Simulation summary

Crystal & Space group & Case & Method & Volume [Å³ per atom] & expt. \\
\hline
Sr6SnPbO2 & Fm-3m & - & SevenNet-0 (machine-learned potential) & 28.2 & - \\
ordered W$_{0.75}$Mo$_{0.25}$S$_{0.75}$Se$_{1.25}$ & P3m1 & - & PBE+D3(BJ) & 18.9 & - \\
CuP2 & P21/c & +0.5% biaxial strain in the (010) plane & DFT (PBE) & 16.4 & unstrained CuP2 (P21/c): volume 16.14 Å³/atom (diffraction) \\
Sc2GaAlN4 & Cm & - & PET-OMat-S (machine-learned potential) & 10.4 & - \\
AlCuRu & F-43m & - & DFT-LDA & 15.2 & - \\
ordered Sn$_{0.375}$Si$_{0.125}$Ge$_{0.5}$ & P3m1 & (0001) in-plane biaxial strain of +1.5% & DFT (PBE) & 28.6 & - \\
FeMn$_{3}$TiHf & P6$_{3}$/mmc & - & DFT (PBE) & 13.2 & - \\
ordered AsSbSe$_{0.5}$Te$_{2.5}$ & Pm & (001) in-plane biaxial strain of -0.5% & SevenNet-0+D3(BJ) (machine-learned potential) & 28.4 & - \\
trigonal Rb$_{2}$GeF$_{6}$ & - & - & RPBE & 18.5 & volume 15.61 Å³/atom (diffraction) \\
ordered Sc$_{0.5}$In$_{0.5}$N & P4/mmm & - & DFT (PBE) & 12.3 & - \\
rhombohedral LaOF & - & - & r2SCAN+rVV10 & 15.7 & volume 15.96 Å³/atom (diffraction) \\
MoTaS$_{2}$Se$_{2}$ & P-6m2 & (0001) in-plane biaxial strain of -1% & PBE+D3(BJ) & 18.9 & - \\
Ge2SbGaTe5 & P3m1 & - & rev-vdW-DF2 & 28.4 & - \\
Mg$_{2}$SiO$_{4}$ & P-3m1 & (10-10) in-plane biaxial strain of +1.5% & PET-OMat-S+D3(BJ) (machine-learned potential) & 10.7 & unstrained Mg2SiO4 (Pnma): volume 10.37 Å³/atom (diffraction) \\
CrSi & P6$_{3}$/mmc & FM & DFT (PBE) & 17.3 & CrSi (P213): volume 12.33 Å³/atom (diffraction) \\
rock salt NaCl & Fm-3m & - & SevenNet-0 (machine-learned potential) & 23.0 & volume 21.99 Å³/atom (293 K, diffraction) \\